| Formula | Symmetry | Case | experiment | Method | Remark | Result |
|---|---|---|---|---|---|---|
| TaNb2Au6Pb3 | Cmmm | - | - | LDA | - | DOS within ~0.4 eV of EF 0.612 states/eV per atom |
| In2SeS | R3m | on the lattice of Y2SeS | - | MACE-MPA-0 (machine-learned potential) | - | softest optical mode frequency at q = 0 (negative if unstable) 72.22 cm-1 |
| P4 Ta1 V1 W2 | C2 | - | - | PBEsol | - | θD from elastic constants 502.2 K |
| ordered Ti2Ga0.5Al0.5N | P-6m2 | - | - | r²SCAN+SOC | - | enthalpy of formation -1.32 eV/atom |
| S2 Se4 Sn3 | P3m1 | - | - | HSE06+D3(BJ) | - | calculated minimum direct band gap 1.705 eV; mh* (harmonic average over directions) 0.593 m_0; GH 25.43 GPa; modulus of elasticity (Hill average) 63.28 GPa; elastic stiffness coefficient c11 128.1 GPa; elastic stiffness coefficient c12 34.77 GPa |
| Co2 Ni1 Ti1 | Cmmm | - | - | r2SCAN | doubtful | unit-cell parameter a 5.004 Å; b 5.003 Å; lattice constant c 3.695 Å; calculated density 8.058 g/cm3; average nearest-neighbor distance ⟨dNN⟩ 2.502 Å; mean interatomic distance between nickel and its 12 nearest neighbouring atoms 2.539 Å |
| chalcopyrite AgGaS2 | I-42d | +1.5% uniaxial strain along [001] | unstrained AgGaS2 (I-42d): band gap 2.7 eV (77 K, photoluminescence excitation) | DD-r²SCANH | - | calculated band gap 2.60 eV |
| Cd1 S4 Te2 Zn5 | P3m1 | - | - | PBEsol | without LO-TO splitting | ω_max(Γ) 329 cm-1 |
| Ba2CaZn3O3S3 | R3 | -1.5% biaxial strain in the (0001) plane | - | PBEsol | - | static dielectric constant 11.6 |
| In3GaBi4 | I-42m | - | - | HSE06 | - | calculated band gap 0.00 eV |
| K2 Pb1 Te4 Ti1 | P2/m | - | - | PBEsol | - | atomic volume 32.9 Å3/atom |
| AgAlTe2 | I-42d | - | volume 29.31 Å³/atom (diffraction) | HSE06 | - | atomic volume 30.8 Å3/atom |